Calculated properties

TiPtPd in P4/nmm, tetragonal was studied in HSE12s, where its volume equals 15.3 Å³/atom. PtSnS2Te2 in P3m1, trigonal was studied in rVV10 (remark: doubtful: it relaxed to a cell whose proportions differ from the given one's by over 8%; without LO-TO splitting), where its highest zone-center phonon equals 257 cm-1. zinc-blende SrO in F-43m was studied in DFT-HSE06, where its calculated smallest direct gap equals 4.583 eV. In the lab, SrO (phase not stated) shows a smallest direct gap of 5.79 eV (2 K, at X). AuBeAs in P63mc was studied in DFT-r2SCAN, where its formation energy equals -0.05 eV/atom. Within DFT-r2SCAN, ZnInGaSe3Te in P1, triclinic is found to have a mean electronic relative permittivity of 7.164 and a long-wavelength refractive index (mean over directions) of 2.676. 2H-InAs (uniaxial [0001] strain of +1.6%, laterally clamped) was studied in PET-MAD-S 1.6+D3(BJ) (machine-learned potential) (remark: without LO-TO splitting), where its highest zone-center phonon equals 210 cm-1. In the lab, InAs (P63mc) shows a highest zone-centre phonon of 217.2 cm⁻¹ (nanostructure, 78 K, Raman scattering). BiAg2GaS4 in I-4, tetragonal was studied in DFT (LDA), where its volume equals 23.2 Å³/atom. Within DFT-r2SCAN, Zn2Ga2O5 in R3m is found to have a hole mass (harmonic mean over directions) of 1.306 m_e. TiPd5Sb in P4/mmm, tetragonal was studied in DFT-HSE06, where its formation energy equals -0.68 eV/atom. Within TM, HgZn4Se4Te in Imm2, orthorhombic is found to have a hole mass (harmonic mean over directions) of 0.512 m_e. Within AM05, CrPt5 in P4/mmm, tetragonal is found to have a magnetic moment of 0.13 μB/atom. BaNi2Cd in R-3m, rhombohedral (in the BaRh2Cd lattice) was studied in PET-OMat-S (machine-learned potential) (remark: without LO-TO splitting), where its highest zone-center phonon equals 161 cm-1. Ag2CdGeSeTe3 in Cm, monoclinic (+1% [100] uniaxial strain) was studied in DFT-HSE06, where its volume equals 31.0 Å³/atom. Within DFT-PBEsol, Co2Ni2GePb in P4mm, tetragonal (remark: doubtful: the cell is unstable against strain in DFT) is found to have an elastic constant C11 of 170.6 GPa, an elastic constant C12 of 152.3 GPa, an elastic constant C13 of 137.7 GPa, an elastic constant C33 of 174.9 GPa and an elastic constant C44 of -26.95 GPa. La2GaCoO6 in R-3 (on the lattice of La2InGaO6) was studied in DFT-PBEsol, where its spin polarisation near the Fermi level equals -63.71 % and its largest spin moment on one atom equals 2.723 μB. NaIn2GaBr4 in P2/m, monoclinic (in the NaIn2GaI4 lattice) was studied in OFR2, where its calculated band gap equals 1.86 eV.